Task: estimate the optB88-vdW result for orthorhombic TiCoAl4 (space group Amm2, #38).
Answer: density of states within about 0.4 eV of the Fermi level 0.561 states/eV per atom

Q: What does r2SCAN give for a tantalum substitutional on germanium (Ta_Ge) in A15 Nb3Ge (1 in 8)?
A: The lattice constant a is 5.160 Å, the mean distance from the doped site to its 12 nearest neighbours is 2.910 Å and the change in volume per atom is 0.765 %.

Q: What does PBEsol give for a silicon substitutional on palladium (Si_Pd) in kotulskite (PdTe) (1 in 16)?
A: The substitution energy is 1.34 eV.

Q: What does r2SCAN give for orthorhombic ScNi2Pt2Au (space group Imm2, #44)?
A: The elastic Debye temperature is 322.6 K.

Task: estimate the HSE06 result for a (0 1 0)-oriented monoclinic Sr2HfPbO6 surface (space group P21/c, #14) (11.8 Å film).
Answer: electron affinity 3.66 eV

Q: What does PBEsol+U give for tetragonal Sc2VAsO8 (space group I-4m2, #119)?
A: The volume is 11.7 Å³ per atom.

Q: What does r2SCAN give for a neutral oxygen vacancy (V_O) (site 5 of 5) in triclinic H2CuSeO5 (space group P-1, #2) (36-atom cell)?
A: The net spin moment of the cell is 4 μB and the largest spin moment on one atom is 0.743 μB.

Task: estimate the PBEsol+SOC result for monoclinic TbHO2 (space group P21/m, #11).
Answer: largest spin moment on one atom 5.756 μB and largest orbital moment on one atom, in size 1.480 μB
When it is measured, the ordered moment is 8.02 μB (for Tb, 4.2 K, neutron powder diffraction).

Q: What does r²SCAN+rVV10 give for orthorhombic CSi2Ge (space group Pmn21, #31) (remark: doubtful: it includes the strain energy of another functional's geometry)?
A: The energy of formation is 0.23 eV per atom.

Q: What does r2SCAN give for a (110) film of Rh8Pt (about 11 Å thick ({100} on the underlying cubic axes), with Co for the outermost Rh)?
A: The work function is 4.23 eV.

Task: estimate the PBEsol result for hexagonal Y3IrNi2Al3 (space group P-62m, #189).
Answer: density of states within about 0.4 eV of the Fermi level 0.761 states/eV per atom

Task: estimate the PBEsol result for a neutral carbon vacancy (Vac_C) (site 3 of 6) in orthorhombic Ta4NbV3C8 (space group Pmm2, #25) (32-atom cell).
Answer: density of states within about 0.4 eV of the Fermi level 0.432 states/eV per atom